First-principles data

Formula  Symmetry  System  lab value  Theory  Remark  Calculated band gap [eV]
NaCuSe  P4/nmm  -  -  PBEsol  doubtful: the gap is so narrow that the bands may be crossed or inverted  0.02
orthorhombic ZrPbO₃  Amm2, No. 38  -  -  LDA  -  2.60
hexagonal MoP  P6₃/mmc, No. 194  -  MoP (P-6m2): band gap 0 eV (a metal, no gap)  PBEsol  -  0.00
α-quartz SiO₂  P3₂21, No. 154  -  band gap 9.0 eV (quartz, approximate)  GW (G0W0 from PBE)  -  8.83
cubic Ga₄Mn  Im3̄m, No. 229  -  band gap 0 eV (a metal, no gap)  rSCAN  -  0.00
AlB2-type MgB₂  -  -  band gap 0 eV (a metal, no gap)  PW91  -  0.00
Cd2ZnSSe2  Cm  -1% biaxial strain in the (100) plane  -  HSE06@PBE  doubtful: the k-mesh, or the interpolation on it, may be too coarse  1.64
hexagonal PbHgBaSe₃  P6̄, No. 174  -  -  PBE0@PBE  -  2.07
hexagonal W₂S₃Se  P6̄m2, No. 187  ordered, space group P6̄m2, 15% unlike pairs  -  rev-vdW-DF2  -  0.88
antiperovskite PbLa₃C  -  -  -  SCAN  -  0.00
rhombohedral ZnMgO₂  R3̄m, No. 166  uniaxial [0001] strain of -2%  Mg0.5Zn0.5O (alloy): band gap 4.5 eV (film, metastable solid solution)  GW (G0W0 from PBE)  -  4.66
WSSe  -  sheet, +2.4% biaxial strain in its plane  -  GFN1-xTB (tight binding)  -  1.60
monoclinic Bi₂Al₂Au  C2/c, No. 15  uniaxial [001] strain of +0.5%  -  PBE  -  0.00
rhombohedral Ti₄CaSe₈  R3̄m, No. 166  -  -  HSE03  -  0.00
Pt₂Sn₂S₄Te₃Se  -  2D slab, uniaxial strain εxx = +4.5%, x ∥ shortest lattice vector  -  PBEsol  -  0.00
trigonal TiVHfO₆  P3m1, No. 156  under an applied pressure of 10 GPa  -  PBEsol+U  -  0.00
wurtzite CuH  -  (101̄0)-plane biaxial strain: +2%  -  GW (G0W0 from PBEsol)  -  0.84
monoclinic ZrO₂  -  -  band gap 5.5 eV  HSE06@PBE  -  5.56
orthorhombic Al₂GaSb₃  Imm2, No. 44  uniaxial [010] strain of +1.5%  -  HSE06@PBE  -  1.30
monoclinic MoAs₂  C2/m, No. 12  +1.8% shear deformation between [001] and [010]  unstrained MoAs2 (C2/m): band gap 0 eV (a metal, no gap)  revTPSS  -  0.00
orthorhombic TiZr₂HfO₈  C222, No. 21  -  -  rev-vdW-DF2  -  2.91
YAlBN3  P3m1  -  -  PBE  -  1.56
cubic Pb₄Te₃Se  Pm3̄m, No. 221  constrained to the Ba₄Te₃Se lattice  -  HSE06  -  0.75
rhombohedral Al₃In₂P₂As₃  R3m, No. 160  -  -  HSE06+D3(BJ)  -  1.61
InTl2GaSe4  P2/m  -  -  revPBE  -  0.00
Mo6SnS8  R-3  +1.6% biaxial strain in the (10-10) plane, other dimensions held  unstrained Mo6SnS8 (Chevrel phase, rhombohedral, R-3): band gap 0 eV (a metal, no gap)  PBE  -  0.00
AlBN2  Cm  +0.5% biaxial strain in the (001) plane  -  r2SCAN+rVV10  -  2.77
Al2AsSb  P-4m2  -  -  GW (G0W0 from PBE)  -  1.37
tetragonal Ga₅P₄Sb  I4̄, No. 82  -  -  HSE06@PBE  -  1.99
tetragonal Zn₃CdS₄  P4mm, No. 99  -  Cd0.25Zn0.75S (alloy, P63mc): band gap 3.2 eV (film, optical absorption)  rev-vdW-DF2  -  0.00
monoclinic W₃MoS₆Se₂  Cm, No. 8  uniaxial [001] strain of -1.6%  -  r2SCAN  -  0.91
trigonal SnSiC₂  P3m1, No. 156  uniaxial [0001] strain of -3%  -  PW91  -  0.87